crystal  symmetry  case  method  remark  result  lab value
EuNi4Sb2  R-3m  -  MACE-MPA-0 (machine-learned potential)  -  formation energy -0.34 eV/atom  -
calcium bromide chloride (CaBrCl)  Cmmm  -  rev-vdW-DF2  -  effective mass of electrons 0.59 m_0  -
C4H16Cl4FeN2  P21/c  under an applied pressure of 1.5 GPa  r2SCAN+D3(BJ)  -  volume per atom 10.0 A^3/atom  C4H16Cl4FeN2 (P21/c) at ambient pressure: volume 11.92 Å³/atom (173 K, diffraction)
Au1 Sb1 Zn1  P63mc  -  HSE06  doubtful: it includes the strain energy of another functional's geometry  formation energy -0.05 eV/atom  -
GdNi4In  F-43m  on the lattice of UNi4In  MGGAC  -  net magnetic moment μ 1.10 μB per atom  unstrained GdNi4In (F-43m): saturation moment per atom 1.15 μB (powder, 2 K, SQUID magnetometry)
InGaAl8As4P6  Pm  -0.75% biaxial strain in the (001) plane  HSE06  -  volume per atom 21.6 A^3/atom  -
Cl6 Pt1 Ra1  R-3m  -  PBEsol  doubtful  effective mass of electrons 0.54 m_0  -
cinnabar cadmium telluride  P3121  -  Stillinger-Weber (force field)  -  volume per atom 32.5 A^3/atom  CdTe (F-43m): volume 34.01 Å³/atom (diffraction)
Cu6 Ta1 Ti2  P6/mmm  under an applied pressure of 3 GPa  PBEsol  -  volume per atom 12.8 A^3/atom  -
beta-indium monoselenide  -  strained +1.2% in shear between [1-100] and [11-20]  HSE06+D3  -  computed band gap 1.27 eV  InSe (P63/mmc): band gap 1.34 eV (as the energy of the lowest free exciton, at 17 K, by optical absorption, on a single crystal)
Co1 In3  P42/mnm  +1.6% isotropic strain within the (100) plane  PET-MAD-S 1.6 (machine-learned potential)  -  strain energy Es 3.822 meV/atom; avg. in-plane stress (+ = tension) 1.822 GPa  -
Cu4 Ga2 Nb1 Sc1  P4/mmm  -  MACE-MPA-0 (machine-learned potential)  -  VRH shear modulus G 36.75 GPa; VRH Young's modulus 98.41 GPa; elastic stiffness constant C11 167.2 GPa; elastic stiffness constant C12 43.05 GPa; elastic stiffness constant C13 94.61 GPa; elastic stiffness constant C33 118.1 GPa  -
Au3 Cu1 Ni2 Sn6  P-31c  -  BEEF-vdW  -  density of electronic states g(E) within roughly 0.4 eV on either side of the Fermi level 0.402 states/eV per atom  -
Ag4 Mg5 Tl1  P4/mmm  -  HSE06  doubtful: it includes the strain energy of another functional's geometry  formation energy -0.19 eV/atom  -
Cd2 Hg1 Se4 Zn1  Pm  -  PBEsol  -  computed band gap 0.15 eV  -
Ba2DyBiO6  Fm-3m  at 4 GPa  PBEsol  -  volume per atom 15.4 A^3/atom  Ba2DyBiO6 (Fm-3m) at ambient pressure: volume 15.81 Å³/atom (diffraction)
Zr4NiIrGe2Si2  Cm  -  r2SCAN  -  volume per atom 16.9 A^3/atom  -
As1 B4 P2 Sb1  Pm  strained +1.5% in shear between [010] and [001]  MACE-MPA-0 (machine-learned potential)  -  strain energy Es 0.504 meV/atom; shear stress component 0.772 GPa  -
Ni5 Si2 Y2  P4/mmm  -  PBEsol  -  lowest optical phonon frequency at Γ (imaginary shown as negative) 91.10 1/cm  -
Ge8SiC7  P3m1  +0.8% biaxial strain in the (0001) plane  r2SCAN+rVV10  -  strain perpendicular to the (0001) plane -0.121 %  -
Ga3 Mg3 Pd1 Sn2  P-62m  -  AM05  -  density of electronic states g(E) within roughly 0.2 eV on either side of the Fermi level 0.343 states/eV per atom  -
InAl2As3  Imm2  -  PBEsol  -  effective mass of electrons 0.07 m_0  -
Fe2GaC  P63/mmc  -  optB88-vdW  not the ground state; doubtful: it includes the strain energy of another functional's geometry  formation energy -0.02 eV/atom  -
Fe3Co4Si  I4/mmm  -  PET-OMat-S (machine-learned potential)  without LO-TO splitting  top zone-centre optical mode 320 1/cm  -
Br6 Ca1 K2 Pb1  Fm-3m  -  PBEsol  -  volume per atom 37.9 A^3/atom  -
La3RuPb  Pm-3m  -  r2SCAN  -  volume per atom 32.4 A^3/atom  -
Al5 Co1 Ni1 Ru3  P4mm  -  r2SCAN  -  density of electronic states g(E) within roughly 0.2 eV on either side of the Fermi level 0.510 states/eV per atom  -
URh2Pb2  I4/mmm  -  rVV10  -  volume per atom 23.7 A^3/atom  -
C2 Nb1 Ta1  C2/m  -  r2SCAN  -  density ρ 9.421 g/cm³; average nearest-neighbor distance 2.130 Å; lattice parameter along the a axis 10.93 Å; b-axis lattice constant 3.696 Å; lattice constant c 6.419 Å; angle between the a and c axes of the conventional cell 125.9 °  -
Ti2Co4Al3  P-3m1  -  HSE06  -  volume per atom 13.1 A^3/atom  -
YUO4  P4/mmm  +0.8% biaxial strain in the (001) plane  PBEsol+U+SOC  doubtful  density of electronic states g(E) within roughly 0.2 eV on either side of the Fermi level 0.191 states/eV per atom  -
Hg2CaGe  Fm-3m  -  r2SCAN  -  volume per atom 23.2 A^3/atom  -